DFT results

BEEF-vdW predicts that Cd3SeTe2 [I4/mmm] (at 3 GPa) has a near-Fermi-level density of states (DOS, window half-width ≈ 0.2 eV) of 0.380 states/eV per atom.
TPSS gives SnTaMoS6 [P3m1, no. 156] a near-Fermi-level density of states (DOS, window half-width ≈ 0.2 eV) of 0.342 states/eV per atom.
PBEsol predicts that TlSe-type InGaTe2 (uniaxial strain ε = +3% along [100]) has a strain energy of 2.677 meV/atom and a σ_uniaxial (tensile > 0) of 1.014 GPa.
When unstrained TiTe2 (P-3m1) is measured, the band gap is 0 eV (metallic, no gap). vdW-DF2 predicts that 1T-TiTe2 [P-3m1, no. 164] (uniaxial strain ε = -0.5% along [11-20]) has a calculated energy gap of 0.00 eV.
PET-OMAD-S (machine-learned potential) gives Pt2B [Pnnm, no. 58] (under 4 GPa) an atomic volume of 12.6 Å3/atom.
HSE06 gives Ti5CrSn2O [Cm, no. 8] a near-Fermi-level density of states (DOS, window half-width ≈ 0.2 eV) of 0.514 states/eV per atom.
Experiment gives PbNb2O6 (R3m) a volume of 13.62 Å³/atom (diffraction). GAM gives PbNb2O6 [Pmma, no. 51] an atomic volume of 14.7 Å3/atom.
PBEsol predicts that Ni2In [Cmcm, no. 63] (uniaxial strain ε = +1.5% along [100]) has a R(589 nm) of 54.44 %, a refractive index at 589 nm of 1.896, an absorption index k at 589 nm of 2.874, a refractive index at 193 nm of 1.258 and an absorption index k at 193 nm of 2.263.
TM gives NiAuCu3In [P-6m2, no. 187] a near-Fermi-level density of states (DOS, window half-width ≈ 0.2 eV) of 0.380 states/eV per atom.
PBEsol gives Sc4Ag2LiAl [R-3m, no. 166] a lowest optical phonon frequency at Γ (imaginary shown as negative) of 68.02 1/cm.
optB88-vdW predicts that TiSSe [I212121, no. 24] has a hole conductivity effective mass (directional harmonic mean) of 0.854 m0.
PET-OMat-S (machine-learned potential) predicts that HfCo2P2 [P-3m1, no. 164] has an E_form of -0.90 eV/atom.
mBEEF predicts that In2S3 [Cc] (-4.5% uniaxial strain along [010], other dimensions held) has an effective mass of electrons of 0.26 m0.
HSE06 gives RaPtCl6 [R-3m, no. 166] (under biaxial strain of -0.75% in the (0001) plane) a calculated min. direct gap of 2.996 eV, a median optical excitation energy of 8.899 eV, a strain energy of 0.379 meV/atom and an avg. in-plane stress (+ = tension) of -0.166 GPa.
PBEsol gives CaSiP2O8 [C2/c, no. 15] a photon energy at which the absorption coefficient reaches 10 μm⁻¹ of 7.173 eV, a R(589 nm) of 7.557 %, a refractive index at 589 nm of 1.758, an absorption index k at 589 nm of 0.000, a refractive index at 193 nm of 2.075 and an absorption index k at 193 nm of 0.010.
r2SCAN gives Ti4S2Te3Se3 [Pm] a calculated energy gap of 0.21 eV.
mTASK gives La4RhAu2In [R-3m, no. 166] (under 4.5 GPa) a near-Fermi-level density of states (DOS, window half-width ≈ 0.2 eV) of 0.472 states/eV per atom.
PBEsol+DMFT gives Ni7Ge [Fm-3m, no. 225] a largest paramagnetic-state d-shell local moment at long times of 0.283 Bohr magnetons, a largest instantaneous d-shell moment m_inst of 1.044 Bohr magnetons and a QP mass enhancement of 1.960.
HSE06+D3(BJ) gives InSe [P63/mmc, no. 194] (starting prototype: wurtzite) (remark: doubtful: it includes the strain energy of another functional's geometry) a ΔE (vs. P63/mmc phase) of 259.6 meV/atom.
SevenNet-l3i5 (machine-learned potential) predicts that In2Al4As5P [P3m1] has an E_form of -0.39 eV/atom.
MACE-MPA-0 (machine-learned potential) gives Nb5MoCo4 [P4/mmm, no. 123] a bulk modulus B of 201 GPa.
PET-OMat-S (machine-learned potential) gives Ta2Ir5Fe [Amm2] an E_form of -0.58 eV/atom.
HSE06 gives Li2HgGeTe2S2 [C2, no. 5] a calculated energy gap of 1.92 eV.
PBEsol+DMFT predicts that HfCrN [P4/nmm, no. 129] (uniaxial strain ε = +1% along [001]) has a largest paramagnetic-state d-shell local moment at long times of 0.349 Bohr magnetons, a largest instantaneous d-shell moment m_inst of 2.018 Bohr magnetons and a QP mass enhancement of 1.392.